Calculated properties

compound & symmetry & system & method & remark & result & experiment \\
\hline
NbWO4 & P-6m2 & (0001) in-plane biaxial strain of +1.5% & PBE+rVV10L & - & density of states within about 0.2 eV of the Fermi level 0.423 states/eV per atom & - \\
AuGaTe2 & P3m1 & (0001) in-plane biaxial strain of +2%, no out-of-plane cell relaxation & DFT-LDA & doubtful & mean Fermi velocity 3.641 10⁵ m/s & - \\
Al4P3As & P-4m2 & - & SevenNet-l3i5 (machine-learned potential) & without LO-TO splitting & highest zone-center phonon frequency 425 cm-1 & - \\
zinc-blende AlAs & F-43m & - & PET-OMat-S (machine-learned potential) & without LO-TO splitting & highest zone-center phonon frequency 347 cm-1 & highest zone-centre phonon 363 cm⁻¹ (zinc blende, Raman) \\
β-Li2SO4 & P21/c & -1% uniaxial strain along [010] & GGA-PBE & - & longest distance from O to its first shell of neighbours 1.494 Å; mean transverse strain 0.326 % & - \\
VTaSe4 & P-6m2 & (0001) in-plane biaxial strain of -1% & GGA-PBE & - & net magnetic moment 0.16 μB/atom & - \\
VWN2 & R-3m & 5 GPa & GGA-PBEsol & doubtful & volume 9.2 Å³/atom & - \\
TaTiRu2 & P4/mmm & (100) in-plane biaxial strain of -1.5% & GGA-PBEsol & - & density of states within about 0.2 eV of the Fermi level 0.766 states/eV per atom; energy relative to the unstrained cell 7.134 meV/atom; mean in-plane stress, positive in tension -4.512 GPa & - \\
Ru3NiSi4 & Pm & - & SevenNet-0 (machine-learned potential) & - & bulk modulus 186 GPa & - \\
CaTiO3 & Pm-3m & - & GW (G0W0@PBE) & - & computed band gap 3.35 eV & CaTiO3 (Pnma): band gap 3.5 eV (approximate value) \\
AlN & - & - & PBE0@PBE & - & computed band gap 6.17 eV & band gap 6.2 eV (wurtzite, 300 K, direct) \\
Si5C4Ge & I-4m2 & +1.5% uniaxial strain along [001], other dimensions held & DFT-LDA & - & density of states within about 0.2 eV of the Fermi level 0.139 states/eV per atom & - \\
NiAs-type MoN & P63/mmc & - & r²SCAN & - & density of states within about 0.2 eV of the Fermi level 0.453 states/eV per atom; mean Fermi velocity 7.165 10⁵ m/s & - \\
high quartz (SiO2) & - & (0001) in-plane biaxial strain of -0.8% & Vashishta (force field) & - & energy relative to the unstrained cell 0.443 meV/atom; mean in-plane stress, positive in tension -0.674 GPa & - \\
NbSSe & P3m1 & - & PET-MAD-S 1.6 (machine-learned potential) & doubtful: it includes the strain energy of another functional's geometry & formation energy -1.09 eV/atom & - \\
PtO2 & Fm-3m & - & GGA-PBE & - & computed band gap 0.00 eV & PtO2 (P-3m1): band gap 1.3 eV (film, optical) \\
GaBiO4 & P3121 & - & GGA-PBE & without LO-TO splitting & highest zone-center phonon frequency 696 cm-1 & - \\
NaTi2CAs & P4mm & uniaxial strain ∥ [100]: -2.4% & RPBE & doubtful & density of states within about 0.2 eV of the Fermi level 0.474 states/eV per atom & - \\
Au3Cu2Ag3 & P-4m2 & (001) in-plane biaxial strain of +3% & GGA-PBE & - & volume 16.7 Å³/atom & - \\
MnSiSb2 & P3m1 & (0001) in-plane biaxial strain of +3%, no out-of-plane cell relaxation & GGA-PBE & - & density of states within about 0.2 eV of the Fermi level 0.491 states/eV per atom; mean Fermi velocity 4.153 10⁵ m/s; spin polarisation near the Fermi level -34.55 %; largest spin moment on one atom 3.485 μB & - \\
Mn3Co3Ga2 & P-4m2 & - & GGA-PBEsol & - & formation energy -0.07 eV/atom & - \\
CaGa5 & F-43m & 1 GPa & GGA-PBE & - & lattice constant a 7.863 Å; density 5.311 g/cm³; mean distance to the nearest neighbour 2.931 Å; shortest distance from Ca to its first shell of neighbours 3.261 Å; longest distance from Ca to its first shell of neighbours 3.405 Å; change in volume -2.032 % & - \\
VPtSe4 & P2/m & - & PBE+D3(BJ) & - & formation energy -0.43 eV/atom & - \\
rhombohedral WS2 & - & - & DFT-LDA & - & volume 17.1 Å³/atom & volume 17.74 Å³/atom (diffraction) \\